Simulation summary

r2SCAN run on hexagonal NaU3O8 (space group P-62m) finished: calculated minimum direct energy gap = 1.10 eV
HSE06 run on trigonal actinium oxide (space group P-3m1) finished: calculated minimum direct energy gap = 5.21 eV, calculated E_gap with SO coupling = 4.80 eV
HSE06 run on trigonal Mg2Ga2Ti2O9 (space group P-3c1), spin-paired calculation finished: calculated minimum direct energy gap = 4.72 eV, theoretical density = 4.70 g/cm³
HSE06 run on brookite titanium dioxide (space group Pbca) finished: calculated minimum direct energy gap = 3.91 eV, theoretical density = 4.16 g/cm³, decomposition energy (negative if stable) = 17 meV per atom [observed: band gap 3.2 eV (brookite), density 4.14 g/cm³ (brookite, specific gravity of mineral)]
HSE06 run on SrBi2O6 (space group P-31m) finished: calculated minimum direct energy gap = 3.05 eV, theoretical density = 6.97 g/cm³, decomposition energy (negative if stable) = 24 meV per atom
r2SCAN+U run on monoclinic CaLaCrTiO6 (space group Pc) finished: calculated minimum direct energy gap = 2.49 eV
HSE06 run on orthorhombic LaScSe3 (space group Pnma) finished: calculated minimum direct energy gap = 0.72 eV, theoretical density = 5.62 g/cm³, decomposition energy (negative if stable) = 31 meV per atom
HSE06 run on tetragonal scheelite bismuth vanadate finished: calculated minimum direct energy gap = 3.49 eV, theoretical density = 7.09 g/cm³, decomposition energy (negative if stable) = 25 meV per atom [observed: BiVO4 (pucherite, Pbcn): density 6.57 g/cm³]
HSE06 run on monoclinic NaNbS6 (space group Cc) finished: calculated minimum direct energy gap = 2.58 eV, calculated E_gap with SO coupling = 2.49 eV
HSE06 run on tetragonal SrCa2F6 (space group I4/mmm) finished: calculated minimum direct energy gap = 9.32 eV
HSEsol run on tetragonal ZnBeTe2 (space group P-4m2) finished: calculated minimum direct energy gap = 2.68 eV, calculated E_gap with SO coupling = 2.08 eV, theoretical density = 5.51 g/cm³, decomposition energy (negative if stable) = 22 meV per atom
HSE06 run on ThSiO4 (space group I41/amd) finished: calculated minimum direct energy gap = 7.09 eV, theoretical density = 6.69 g/cm³, decomposition energy (negative if stable) = -16 meV per atom [observed: density 6.668 g/cm³ (thorite (zircon type), 298 K, X-ray diffraction)]
HSE06 run on tetragonal CuAl3P2Se2 (space group P-4m2) finished: calculated minimum direct energy gap = 1.89 eV, calculated E_gap with SO coupling = 1.85 eV
r2SCAN+U+rVV10 run on monoclinic NiTeO4 (space group P2_1/c) finished: calculated minimum direct energy gap = 1.77 eV
HSE06 run on orthorhombic Ga3O3N (space group Imm2) finished: calculated minimum direct energy gap = 2.42 eV, calculated E_gap with SO coupling = 2.42 eV
HSE06 run on tetragonal MnAlSi (space group I4mm) finished: calculated minimum direct energy gap = 2.32 eV
HSE06 run on CdSc2O4 (space group Fd-3m) finished: calculated minimum direct energy gap = 4.50 eV, calculated E_gap with SO coupling = 4.49 eV
HSE06 run on MgCoGe2O6 (space group C2/c) finished: calculated minimum direct energy gap = 3.27 eV
HSE06 run on monoclinic Ba3Nb4O13 (space group C2/c) finished: calculated minimum direct energy gap = 5.77 eV
HSE06 run on monoclinic Gd2MoO6 finished: calculated minimum direct energy gap = 3.46 eV [observed: band gap 3.28 eV (powder, absorption edge from reflection spectrum)]
HSE06 run on rhombohedral barium zirconium borate (space group R-3c) finished: calculated minimum direct energy gap = 6.03 eV, calculated E_gap with SO coupling = 6.03 eV
HSE06 run on half-Heusler TiPdSn (space group F-43m) finished: calculated minimum direct energy gap = 1.67 eV
HSE06 run on Ba4P2O (space group Cmce) finished: calculated minimum direct energy gap = 1.59 eV
HSE06 run on cubic manganese chromite (space group Fd-3m) finished: calculated minimum direct energy gap = 4.26 eV, theoretical density = 4.96 g/cm³ [observed: band gap 2.5 eV (single crystal, 10 K, optical conductivity onset from reflectivity), density 4.97 g/cm³ (spinel)]
HSE06 run on body-centered cubic silver phosphate finished: calculated minimum direct energy gap = 1.92 eV, calculated E_gap with SO coupling = 1.76 eV
HSE06 run on Gd2O2(SeO4) (space group I-42m) finished: calculated minimum direct energy gap = 5.76 eV, calculated E_gap with SO coupling = 5.55 eV
HSE06 run on rhombohedral CaPb2TeO6 (space group R-3) finished: calculated minimum direct energy gap = 4.29 eV
HSE06 run on tetragonal Cu4TiS4 (space group I-42m) finished: calculated minimum direct energy gap = 2.79 eV, theoretical density = 4.48 g/cm³, decomposition energy (negative if stable) = -63 meV per atom
HSE06 run on tetragonal BaHfN2 (space group P4/nmm) finished: calculated minimum direct energy gap = 2.28 eV [observed: smallest direct gap 2.18 eV (298 K, diffuse reflectance)]
HSE06 run on Ag2GaBS4 (space group I-4) finished: calculated minimum direct energy gap = 2.93 eV, calculated E_gap with SO coupling = 2.77 eV, theoretical density = 4.67 g/cm³, decomposition energy (negative if stable) = 30 meV per atom
HSE06 run on tetragonal Y10S19 (space group P4_2/n) finished: calculated minimum direct energy gap = 1.22 eV, calculated E_gap with SO coupling = 1.22 eV
HSE06 run on CsErW2O8 (space group C2/c) (remark: 4f levels left out) finished: calculated minimum direct energy gap = 4.93 eV